First-principles data

SiS2-type BeCl$_2$, under biaxial strain of +2% in the (100) plane by r2SCAN+D3(BJ) -> computed lowest direct bandgap 7.377 eV
ordered Hf$_{0.25}$Ti$_{0.75}$O$_2$ (C2/m), shear strain of +1.2% between the [001] and [010] directions by HSE06 -> computed lowest direct bandgap 3.410 eV
MgLa$_2$O$_4$ (I4/mmm), under biaxial strain of +1.6% in the (001) plane by HSE06@PBE -> computed lowest direct bandgap 4.490 eV
In2AlPAs2 (Imm2), +4.5% shear strain between [010] and [001] by HSE06@PBE -> computed lowest direct bandgap 1.206 eV
ordered Ge$_{0.75}$Si$_{0.25}$O$_2$ (C2/m), -2.4% uniaxial deformation along [001], cell otherwise fixed by GLLB-SC -> computed lowest direct bandgap 4.808 eV
BeCd$_2$HgSe$_4$ (Pmm2) by HSE06@PBE -> computed lowest direct bandgap 1.324 eV
BaSrTiSnO6 (F-43m), on the lattice of BaSrZrSnO6 by LAK -> computed lowest direct bandgap 3.211 eV
InTe (R3m) by r2SCAN+D3(BJ) -> computed lowest direct bandgap 0.744 eV; vs experiment: InTe (tetragonal TlSe-type, I4/mcm): band gap 0.4 eV (77 K, scanning tunnelling spectroscopy)
PbCl$_2$, sheet by HSE06@PBE -> computed lowest direct bandgap 4.694 eV
InGa3Al2N6 (P3m1) by HSE06@PBE -> computed lowest direct bandgap 1.975 eV
HfSn3Se6S2, sheet, +0.75% biaxial strain in its plane by PBE0@PBE -> computed lowest direct bandgap 1.684 eV
Ge$_2$Si (Imm2) by PBEsol -> computed lowest direct bandgap 0.973 eV
3C-SiC, +1% (001) biaxial strain, out-of-plane dimension fixed by GW (G₀W₀@PBE) -> computed lowest direct bandgap 5.541 eV; vs experiment: unstrained SiC (3C, F-43m): smallest direct gap 6.0 eV (298 K)
Pb2BiNbO6 (Pmm2) by HSE06@PBE -> computed lowest direct bandgap 2.623 eV
MgZnO2 (R3m) by HSE06@PBE -> computed lowest direct bandgap 3.456 eV; vs experiment: MgZnO2 (alloy, P63mc): band gap 4.5 eV (film)
GaVO$_4$ (Cmmm) by HSEsol -> computed lowest direct bandgap 1.693 eV
In2AlP3 (I-4m2), on the lattice of In2AlAs3 by HSE06@PBE -> computed lowest direct bandgap 1.348 eV
HfWO$_5$ (Pmm2), under biaxial strain of +2% in the (001) plane by HSE06@PBE -> computed lowest direct bandgap 1.737 eV
NaLiAl2O4 (Pc), +2% biaxial strain in the (100) plane, other dimensions held by HSE06@PBE -> computed lowest direct bandgap 5.744 eV
ordered W$_{0.25}$Mo$_{0.75}$S$_2$ (Pmm2), under biaxial strain of +1.2% in the (010) plane by GFN1-xTB (tight binding) (remark: doubtful: it relaxed to a cell whose proportions differ from the given one's by over 8%) -> computed lowest direct bandgap 1.116 eV
CaSrZrSnO6 (P4/mmm) by PBE -> computed lowest direct bandgap 1.796 eV
Ga$_5$AlP$_4$As$_2$ (Cm) by PBEsol -> computed lowest direct bandgap 1.311 eV
MgTiO$_3$ (R$\bar{3}$c), under 12 GPa pressure by PBEsol -> computed lowest direct bandgap 2.405 eV; vs experiment: MgTiO3 (R-3) at ambient pressure: band gap 3.7 eV (298 K)
GaAlBN$_3$ (P6$_3$mc) by HSE06 -> computed lowest direct bandgap 2.828 eV